When ordered Si2.5Ge0.5N4 (Pm, monoclinic) (+2% biaxial strain in the (001) plane) is calculated with GFN1-xTB (tight binding), the calculated E_g (direct) is 3.890 eV. We ran MS2 on rock salt silver fluoride (Fm-3m, cubic) and found that its mean Fermi speed is 2.099 10⁵ m/s. We ran rSCAN on MoAg (Pmma, orthorhombic) and found that its density of states N(E) averaged over approximately E_F ± 0.2 eV is 0.779 states/eV per atom and its mean Fermi speed is 4.068 10⁵ m/s. When NbSiC2 (P3m1) (P3m1 order with 38% unlike pairs) is calculated with BLYP, the density of states N(E) averaged over approximately E_F ± 0.4 eV is 0.386 states/eV per atom. When Mn6IrPd (P-6m2) is calculated with PBEsol, the density of states N(E) averaged over approximately E_F ± 0.2 eV is 0.757 states/eV per atom. When TaZrN2 (P3m1, trigonal) (at 6 GPa) is calculated with PBE, the relative volume change is -2.980 %. When K2TaNbO6 (Pm, monoclinic) is calculated with revTPSS (remark: doubtful: it includes the strain energy of another functional's geometry), the E_f is -2.57 eV atom⁻¹. We ran PBEsol on SrHfO3 (strontium hafnate) (P4mm, tetragonal) (at 10 GPa) and found that its average volume per atom is 13.2 Å3/atom. When KAl2TaO6 (P4mm, tetragonal) is calculated with PBE, the calculated bandgap energy is 0.26 eV. When AlSbO4 (aluminum antimonate) (P3121, trigonal) is calculated with r2SCAN, the ρ_calc is 3.850 g/cm³, the mean nearest-neighbour distance is 1.772 Å, the lattice constant a is 5.191 Å, the cell parameter along the c axis is 11.79 Å and the mean distance d_avg of the 4 nearest atoms from the Sb site is 1.870 Å. We ran r2SCAN+D3(BJ) on ordered Sn0.25Ge0.75 (R3m, rhombohedral) (+2% uniaxial strain along [0001]) and found that its density of states N(E) averaged over approximately E_F ± 0.2 eV is 0.037 states/eV per atom, its energy relative to the unstrained structure is 4.012 meV/atom and its axial stress under uniaxial loading (tensile positive) is 2.469 GPa. We ran PBEsol on In2NSb (P4/mmm, tetragonal) and found that its ρ_calc is 7.171 g/cm³, its mean nearest-neighbour distance is 2.741 Å, its lattice constant a is 3.929 Å, its cell parameter along the c axis is 5.482 Å and its mean distance d_avg of the 6 nearest atoms from the N site is 2.766 Å. When a nanosheet of PbSe (lead selenide) is calculated with PBEsol, the mean 2D Young's modulus is 53.05 N/m. We ran MACE-MPA-0 (machine-learned potential) on Ba2PbHfO6 (P4/mmm, tetragonal) and found that its bulk modulus B is 132 GPa. We ran LDA on Sr2MnFeO6 (P4/mmm, tetragonal) (remark: doubtful: it includes the strain energy of another functional's geometry) and found that its E_f is -2.62 eV atom⁻¹. We ran PBEsol on rock-salt YS (Fm-3m) (remark: without LO-TO splitting) and found that its maximum zone-center phonon frequency (no LO-TO splitting) is 300 1/cm. In experiments on HfGeO4 (I41/a), the volume is 10.34 Å³/atom (diffraction). When HfGeO4 (hafnium germanate) (P-4m2, tetragonal) is calculated with PBEsol, the average volume per atom is 10.4 Å3/atom. We ran MACE-MPA-0 (machine-learned potential) on Ba3MgSn4O12 (Pmm2, orthorhombic) and found that its average volume per atom is 14.4 Å3/atom. We ran SevenNet-0 (machine-learned potential) on CuAuO2 (R-3m, rhombohedral) and found that its average volume per atom is 14.0 Å3/atom. We ran PET-OMat-S+D3(BJ) (machine-learned potential) on AgIn5Te8 (C2, monoclinic) and found that its average volume per atom is 34.4 Å3/atom. When CaHgH3F (Amm2) is calculated with PBE+D3(BJ) (remark: without LO-TO splitting), the maximum zone-center phonon frequency (no LO-TO splitting) is 1400 1/cm. Measurements on unstrained BaMg2Pb2 (P4/nmm) find a volume of 30.27 Å³/atom (diffraction). We ran PET-OMat-S (machine-learned potential) on BaMg2Pb2 (P4/nmm, tetragonal) (+0.75% biaxial strain in the (001) plane) and found that its average volume per atom is 31.6 Å3/atom. We ran r2SCAN on a nanosheet of H2ZnO2 (+1% biaxial strain in its plane) and found that its ionization potential is 4.16 eV. We ran optB88-vdW on HfZrO4 (Pc) (remark: doubtful) and found that its directionally averaged hole effective mass (harmonic mean) is 2.350 mₑ.